Computed values

Ba4In2N (I41/amd, tetragonal) | r²SCAN, from the Fermi surface | mean plasma frequency: 1.59 eV
hexagonal Ge2Sb2Te5 (P-3m1) | r²SCAN+rVV10, from the Fermi surface | mean plasma frequency: 0.67 eV
Sc2ZrAg (P4/mmm) | r²SCAN, from the Fermi surface | mean plasma frequency: 3.96 eV
Ba2Bi (I4/mmm, tetragonal) | r²SCAN+rVV10, from the Fermi surface | mean plasma frequency: 1.86 eV
D022 Ga3Hf | r²SCAN, from the Fermi surface | mean plasma frequency: 5.52 eV
HfNTi (Cmmm, orthorhombic) | r²SCAN, from the Fermi surface | mean plasma frequency: 3.75 eV
Sb2TaTi2 (P4/mbm, tetragonal) | r²SCAN, from the Fermi surface | mean plasma frequency: 3.18 eV
N4ScTi3 (Cmmm, orthorhombic) | r²SCAN, from the Fermi surface | mean plasma frequency: 5.97 eV [experiment: Ti0.75Sc0.25N (alloy, Fm-3m): plasma energy = 6.7 eV (film, spectroscopic ellipsometry)]
Ag2GaSr (Pnma, orthorhombic) | r²SCAN, from the Fermi surface | mean plasma frequency: 2.62 eV
1T-MoS2 (P-3m1) | r²SCAN+rVV10, from the Fermi surface | mean plasma frequency: 3.31 eV
InMg2Pd (F-43m, cubic) | r²SCAN, from the Fermi surface | mean plasma frequency: 6.95 eV
niobium disilicide (NbSi2) (Cmcm, orthorhombic) | r²SCAN, from the Fermi surface | mean plasma frequency: 4.14 eV [experiment: NbSi2 (P6222): plasma energy = 2.3 eV (optical)]